First-principles data

Sn3S4Se2 (R3, No. 146)
functional: HSE06+D3
theoretical band-gap energy: 2.05 eV

SrMgPd, slab cut parallel to the (100) plane, thickness ≈ 8 Å, Au substituted for the outermost Pd
functional: HISS
theoretical band-gap energy: 0.00 eV

AgAl8(101) surface (I4/mmm, No. 139), film 10.9 angstroms in thickness
functional: HSE06
theoretical band-gap energy: 0.00 eV

Cu3Ga8Ge4 (C2)
functional: HSE06
theoretical band-gap energy: 0.00 eV

Ti2Nb3Ru5(100) surface (C2/m, No. 12), film 6.5 angstroms in thickness
functional: HSE06
theoretical band-gap energy: 0.00 eV

Pd5Sn (Cmme), (110) surface, 9.1 Å film
functional: HSE06
theoretical band-gap energy: 0.00 eV

HfTiSe3Te (Pm, No. 6)
functional: HSE06+D3(BJ)
theoretical band-gap energy: 0.00 eV

Pd8SbTe2, slab cut parallel to the (100) plane, thickness: approx. 7 Å, indexing: ordered cell, substitution: Se for outermost Te
functional: optB86b-vdW
theoretical band-gap energy: 0.00 eV

CaSn2S5 (Pmmn), sheet, 3 layers
functional: HISS
theoretical band-gap energy: 2.78 eV

InAl2N3 (Cc, No. 9)
functional: r2SCAN+D3(BJ)
theoretical band-gap energy: 2.53 eV

AgSbS (Pnma)
functional: HSE12s+SOC
theoretical band-gap energy: 0.83 eV

Hf4ZnInC2(11-20) surface (P-6m2, No. 187), film 8.2 angstroms in thickness
functional: HSE06
theoretical band-gap energy: 0.00 eV

Rb2KNb3O9 (P3m1, No. 156)
functional: PBEsol
theoretical band-gap energy: 2.34 eV

Cd2Hg2ZnS5(010) surface (Cm, No. 8), film 4.1 angstroms in thickness
functional: SOGGA
theoretical band-gap energy: 1.81 eV

InAl3O6 (Cm)
functional: mBJ
theoretical band-gap energy: 5.05 eV

triiron aluminide(10-11) surface (P63/mmc, No. 194), film 9.0 angstroms in thickness
functional: MGGAC
theoretical band-gap energy: 0.00 eV
lab value: bulk Fe3Al (Fm-3m): band gap = 0 eV (metallic, no gap)

SbSeCl (R-3m, No. 166)
functional: HSE06+D3
theoretical band-gap energy: 1.40 eV

Pb4CdS3Se2 (I4mm, No. 107)
functional: HSE06
theoretical band-gap energy: 0.78 eV

Ca5Zn4Ge(110) surface (P4/mmm, No. 123), film 10.1 angstroms in thickness
functional: r2SCAN+SOC
theoretical band-gap energy: 0.00 eV

ZrTaSi(100) surface (P4/nmm, No. 129), film 9.5 angstroms in thickness
functional: HISS
theoretical band-gap energy: 0.00 eV

Ag8As(100) surface (I4/mmm, No. 139), film 17.3 angstroms in thickness
functional: LDA
theoretical band-gap energy: 0.00 eV

TeO3 (C2/m), sheet, 3 layers
functional: rVV10
theoretical band-gap energy: 1.87 eV
lab value: bulk TeO3 (R-3c): band gap = 3.1 eV (reanalysis of a published diffuse reflectance spectrum)

Pt2AgSe3 (P-3m1, No. 164)
functional: B1WC
remark: doubtful
theoretical band-gap energy: 0.75 eV

Hf2NiZnN(100) surface (P4/nmm, No. 129), film 11.9 angstroms in thickness
functional: HSE06
theoretical band-gap energy: 0.00 eV